Simulation summary

Task: estimate the HSE06 hybrid DFT result for Hg2SiSeS3 (P1) (remark: doubtful: it includes the strain energy of another functional's geometry).
Answer: excess enthalpy over a mechanical mixture of I-4 Hg2SiS4 and I-4 Hg2SiSe4 1.493 meV atom⁻¹

Task: estimate the r2SCAN meta-GGA result for Cu5Sn (#10).
Answer: volume 13.1 Å³/atom

When KAlO2 (Pbca) is measured, the volume is 14.35 Å³/atom (diffraction).
Task: estimate the DFT (PBEsol) result for KAlO2 (#164).
Answer: volume 11.2 Å³/atom

Task: estimate the HSE06 hybrid DFT result for KRb3Cl4F4 (#38) (remark: without LO-TO splitting).
Answer: highest-frequency Γ mode without LO–TO splitting 484 cm^-1

Q: What does r2SCAN meta-GGA give for ordered In0.8Al0.2P (#160)?
A: The volume is 24.7 Å³/atom.

Q: What does PET-OMAD-S (machine-learned potential) give for ordered ZrSe0.5S0.5 (#74)?
A: The Hill-averaged shear modulus G_H is 45.72 GPa, the VRH Young's modulus is 119.1 GPa, the highest Γ-point phonon frequency of the simulation cell is 291.2 cm^-1, the excess enthalpy over a mechanical mixture of P4/nmm ZrS and P4/nmm ZrSe is 24.42 meV atom⁻¹, the VRH Poisson's ratio is 0.302 and the longitudinal acoustic velocity (polycrystalline average) is 4.943 km s⁻¹.

Q: What does r2SCAN+D3(BJ) give for SeO2 (#15) (remark: doubtful: it relaxed to a cell whose proportions differ from the given one's by over 8%; without LO-TO splitting)?
A: The highest-frequency Γ mode without LO–TO splitting is 764 cm^-1.

When HgSe (F-43m) is measured, the volume is 27.98 Å³/atom (diffraction).
Task: estimate the PET-OMat-S (machine-learned potential) result for HgSe (#59).
Answer: volume 33.8 Å³/atom

Task: estimate the Stillinger-Weber (force field) result for HgZn2Te3 (C2) (remark: doubtful).
Answer: lowest optical phonon frequency at Γ (imaginary shown as negative) 37.45 cm^-1

As measured, CaO (Fm-3m) has a bulk modulus of 105.9 GPa (polycrystal, 298 K, adiabatic).
Q: What does r2SCAN meta-GGA give for CaO (#194)?
A: The bulk elastic modulus is 113 GPa.

Q: What does BEEF-vdW give for Cs2KMoBr3F3 (Fmm2)?
A: The volume is 30.6 Å³/atom.

Q: What does r2SCAN+rVV10 give for MgSbO2F (P21/m) (-1% uniaxial strain along [001])?
A: The calculated direct band gap is 4.229 eV.

When PbSiO3 (phase not stated) is measured, the density is 6.5 g/cm³.
Q: What does HSE06 hybrid DFT give for PbSiO3 (Pm-3m)?
A: The ρ_calc is 9.284 g/cm3, the avg. NN distance r_NN is 2.003 Å, the cell length a is 3.700 Å and the mean distance between the lead site and the 12 closest atoms is 2.617 Å.

Task: estimate the DFT (PBEsol) result for cubic Rb2TeBr6 (lattice parameters set to Cs2TeBr6 values).
Answer: directionally averaged hole effective mass (harmonic mean) 1.592 m_e

Q: What does DFT (PBEsol) give for BaNa2Mg (#225)?
A: The volume is 36.4 Å³/atom.

Q: What does r2SCAN meta-GGA give for W5Ti3 (P-4m2) (remark: doubtful)?
A: The density of states within about 0.2 eV of the Fermi energy is 0.998 states/eV per atom.